Computed values

Calculations on SrCeS<sub>2</sub>F [P4/nmm, No. 129] with DFT (r2SCAN) yield a cell volume per atom of 24 Å^3/atom.
Calculations on C<sub>21</sub>H<sub>14</sub>ClNO [P-1, No. 2] with r2SCAN+rVV10 yield a cell volume per atom of 10 Å^3/atom.
Calculations on the Ni-Rh compound Ni<sub>3</sub>Rh<sub>7</sub> [C2/m, No. 12] with DFT (r2SCAN) yield a cell volume per atom of 13 Å^3/atom.
Calculations on BaAg<sub>2</sub>GeSeS<sub>3</sub> [Cm, No. 8] with r2SCAN+rVV10 yield a cell volume per atom of 24 Å^3/atom.
Calculations on C<sub>8</sub>H<sub>10</sub>BrNO [P-1, No. 2] with r2SCAN+rVV10 yield a cell volume per atom of 9 Å^3/atom. In the lab, C8H10BrNO (P-1) shows a volume of 10.09 Å³/atom (295 K, diffraction).
With r2SCAN+rVV10, we obtain for Fr<sub>5</sub>HCl<sub>4</sub> [Immm, No. 71] a cell volume per atom of 42 Å^3/atom.
With DFT (r2SCAN), we obtain for MgTiPdAu [F-43m] a cell volume per atom of 16 Å^3/atom.
Calculations on LiSr2AgO4 [P4/mmm] with DFT (r2SCAN) yield a cell volume per atom of 14 Å^3/atom.
With DFT (r2SCAN), we obtain for the Ag-Zn-Al compound Ag<sub>3</sub>Zn<sub>2</sub>Al [P4/mmm, No. 123] a cell volume per atom of 16 Å^3/atom.
With DFT (r2SCAN), we obtain for Rb<sub>2</sub>Pa(IO<sub>3</sub>)<sub>6</sub> [R-3, No. 148] a cell volume per atom of 18 Å^3/atom.
Calculations on Ba<sub>3</sub>Rh<sub>6</sub>PtB<sub>2</sub> (barium rhodium platinum boride) [R-3m, No. 166] with DFT (r2SCAN) yield a cell volume per atom of 18 Å^3/atom.
Calculations on Nb7Mo5 [Cmmm] with DFT (r2SCAN) yield a cell volume per atom of 17 Å^3/atom.